Calculated properties

monoclinic NaFeO₂ [C2/m, monoclinic], +1% biaxial strain in the (100) plane by GGA-PBE => net magnetic moment 0.00 μB per atom [experiment: unstrained NaFeO2 (R-3m): saturation moment per atom 1.25 μB (in a saturating field, pulsed-field magnetization to 25 T)]
cubic ordered Hf₀.₅Zr₀.₅Mo₂ [F4̄3m, cubic], -3% uniaxial strain along [001], other dimensions held by GGA-PBE => density of states within about 0.2 eV of the Fermi level 0.536 states/eV per atom, energy relative to the unstrained cell 15.21 meV/atom, uniaxial stress, positive in tension -8.818 GPa
ScMn4Al8 [I4/mmm] by GGA-PBE => net magnetic moment 0.00 μB per atom
trigonal Zn₄S₂SeTe [P3m1, trigonal] by GGA-PBE => volume 23.3 Å³ per atom
trigonal GePb₂C₂Sn [P3m1, trigonal] by DFT-LDA => density of states within about 0.2 eV of the Fermi level 0.400 states/eV per atom
trigonal ZrHf₂C₃ [P3̄m1, trigonal] by GGA-PBE => density of states within about 0.2 eV of the Fermi level 0.142 states/eV per atom
PbHfO3 [P4mm] by HSE (remark: doubtful: it includes the strain energy of another functional's geometry) => energy relative to the Pm-3m structure -32.92 meV/atom
HfO2 [Pbcn], at 6 GPa by GGA-PBE => volume 12.1 Å³ per atom [experiment: HfO2 (P21/c) at ambient pressure: volume 11.53 Å³/atom (diffraction)]
tetragonal Ba₂AlTaO₆ [P4/mmm, tetragonal] by LAK => volume 13.2 Å³ per atom
rhombohedral MgNiFe₄O₈ [R3m, rhombohedral], -2.4% biaxial strain in the (0001) plane, other dimensions held by GGA-PBEsol (remark: not the ground state; doubtful: a reported test of magnetic order or of stability may not show what is said of it) => net magnetic moment 0.43 μB per atom [experiment: MgNiFe4O8 (alloy, Fd-3m): saturation moment per atom 0.2132 μB (nanostructure, 5 K, SQUID saturation magnetization)]
rhombohedral Zn₃InAlO₆ [R3m, rhombohedral], +1% biaxial strain in the (0001) plane by GGA-PBE => strain normal to the (0001) plane -0.823 %
LiPdGa2 [Fm-3m] by r²SCAN => lowest optical phonon at the zone centre (negative if imaginary) 143.2 cm⁻¹